Crystal	Symmetry	System	lab value	Functional	Remark	Result
Ga$_2$Li$_2$SeS$_3$	C2	-	-	SevenNet-0 (machine-learned potential)	-	isotropic shear modulus μ (Hill approximation) 18.03 GPa; aggregate Young's modulus Y (VRH) 46.40 GPa; frequency of the highest optical mode at Γ in the computed cell 318.9 cm^-1; mixing enthalpy with respect to I$\bar{4}$2d LiGaS$_2$ and I$\bar{4}$2d LiGaSe$_2$ 3.037 meV atom⁻¹; Voigt-Reuss-Hill Poisson ratio ν$_{VRH}$ 0.287; longitudinal sound velocity v$_l$ (polycrystalline) 4.346 km s⁻¹
PbSi$_5$C$_6$	Pmm2	-	-	DD-PBE0	-	computed E$_{gap}$ 1.44 eV
Li$_6$TePo$_2$	Immm	-	-	r2SCAN	-	directionally averaged hole effective mass (harmonic mean) 0.428 m0; frequency of the highest optical mode at Γ in the computed cell 349.1 cm^-1
SnZrTe$_4$	P2/m	-	-	rVV10	-	B$_0$ 30 GPa
Sn$_2$Hf	Cmcm	biaxially strained by -2.25% in the (001) plane	-	HSE06	-	wavenumber of the lowest-lying optical phonon at the Brillouin zone centre (negative if imaginary) 61.89 cm^-1
ZrSc$_2$CdO	P4/mmm	-	-	HISS	without LO-TO splitting	top zone-centre optical mode 498 cm^-1
Bi$_2$Cd$_2$Sr	P$\bar{3}$m1	-	-	BEEF-vdW	without LO-TO splitting	top zone-centre optical mode 109 cm^-1
In3GaSe2S2	R3m	-1% biaxial strain in the (0001) plane	-	r2SCAN+D3(BJ)	-	perpendicular strain ε$_⊥$ along the (0001) normal 0.673 %
ZnHgMg$_2$Se$_4$	Pmm2	-	-	r2SCAN+D3(BJ)	doubtful: it includes the strain energy of another functional's geometry	enthalpy of formation -0.98 eV atom⁻¹
Al$_5$In$_2$P$_3$Sb$_4$	R3m	-	-	HSE06	-	computed direct band gap 0.472 eV; directionally averaged hole effective mass (harmonic mean) 0.227 m0
AgVZr	P4/nmm	at a pressure of 2.5 GPa	-	r2SCAN	-	relative change in volume ΔV/V$_0$ -2.037 %
B$_2$NP	P$\bar{4}$m2	-	-	PBEsol on HSE06 bands+SOC	doubtful	in-plane (ab) hole mobility at 300 K 487.3 cm² V⁻¹ s⁻¹; hole mobility along the c axis at 300 K 463.8 cm² V⁻¹ s⁻¹; hole mobility parallel to the applied stress at 300 K 463.8 cm² V⁻¹ s⁻¹; average hole mobility perpendicular to the stress at 300 K 487.3 cm² V⁻¹ s⁻¹
AlCsSe$_3$	Cc	biaxially strained by +0.8% in the (001) plane	-	PET-OMAD-S (machine-learned potential)	-	wavenumber of the lowest-lying optical phonon at the Brillouin zone centre (negative if imaginary) 29.81 cm^-1
BrIK₄O	I4mm	-	-	r2SCAN+D3(BJ)-ATM	-	enthalpy of formation -1.70 eV atom⁻¹
FeB	P$\bar{6}$m2	biaxially strained by +1.5% in the (11$\bar{2}$0) plane	-	r2SCAN	without LO-TO splitting	top zone-centre optical mode 608 cm^-1
WHf3Se8	P-6m2	-	-	r2SCAN-L	doubtful: it includes the strain energy of another functional's geometry	enthalpy of formation -1.07 eV atom⁻¹
Zn$_2$PdNiAs$_2$	P$\bar{4}$m2	ε = +1.5% along [100], all other strain components zero	-	PET-OMat-S (machine-learned potential)	without LO-TO splitting	top zone-centre optical mode 210 cm^-1
CsKCd2Cl4Br2	I4/mmm	-	-	r2SCAN	-	relative permittivity ε$_r$ (electronic contribution, averaged over directions) 3.241; directionally averaged long-wavelength refractive index 1.800; optical anisotropy Δn (n$_e$ − n$_o$) 0.051
Mo$_2$Ti$_3$	R$\bar{3}$m	biaxially strained by +2% in the (0001) plane	-	HISS	-	wavenumber of the lowest-lying optical phonon at the Brillouin zone centre (negative if imaginary) 108.8 cm^-1
Lu	P63/mmc	-	volume 29.69 Å³/atom (diffraction)	r2SCAN	-	mean atomic volume 29.0 Å³ per atom
Nb$_2$Mg$_3$	R$\bar{3}$m	-	-	PBEsol	-	wavenumber of the lowest-lying optical phonon at the Brillouin zone centre (negative if imaginary) -74.44 cm^-1
ZrNbS$_3$Te	P3m1	-	-	rVV10	-	mean atomic volume 23.4 Å³ per atom
Bi$_2$SrBaO$_2$Se$_3$	Cm	-	-	LDA	-	mean atomic volume 24.4 Å³ per atom
CsMg2Cd2As3	Pmmm	-	-	PET-OMAD-S+D3(BJ) (machine-learned potential)	-	wavenumber of the lowest-lying optical phonon at the Brillouin zone centre (negative if imaginary) 49.82 cm^-1; average lattice thermal conductivity at 300 K 1.603 W m⁻¹ K⁻¹; average lattice thermal conductivity of the isotopically pure crystal at 300 K 1.613 W m⁻¹ K⁻¹
Ru$_3$W	Pm$\bar{3}$m	-	-	AM05	-	computed E$_{gap}$ 0.00 eV
VTa$_2$CN$_2$	Cm	-	-	PBEsol	-	mean atomic volume 10.1 Å³ per atom
FeCoScGe$_2$	I$\bar{4}$m2	biaxially strained by -2.25% in the (001) plane	-	rMS-RPBEl	-	density of states within about 0.2 eV of the Fermi energy 0.584 states/eV per atom; elastic strain energy 11.81 meV atom⁻¹; average in-plane stress (σ$_{xx}$ + σ$_{yy}$)/2 (tensile > 0) -5.544 GPa
Ba2FeO2F2	I4/mmm	-	-	PBEsol	-	aggregate shear-wave velocity V$_S$ 2.608 km s⁻¹; θ$_D$^el 341.4 K
TiLi$_2$K$_2$Se$_4$	C222	-	-	PBEsol	-	mean atomic volume 26.2 Å³ per atom
InFeMn$_2$	F$\bar{4}$3m	-	-	PET-OMat-S (machine-learned potential)	not the ground state	wavenumber of the lowest-lying optical phonon at the Brillouin zone centre (negative if imaginary) 168.8 cm^-1
AlSiCN	P3m1	biaxially strained by +3% in the (11$\bar{2}$0) plane	-	PBEsol	without LO-TO splitting	top zone-centre optical mode 764 cm^-1
Cd2Zn2STe2Se	Pm	-	-	LDA	doubtful: the gap is so narrow that the bands may be crossed or inverted	computed direct band gap 0.079 eV